- Ag1 Ti1 (Pmma), +2.4% biaxial strain in the (010) plane: HSE03 average volume per atom 18 Å³/atom; vs expt.: unstrained Ag1 Ti1 (P4/mmm): volume 17.17 Å³/atom (diffraction)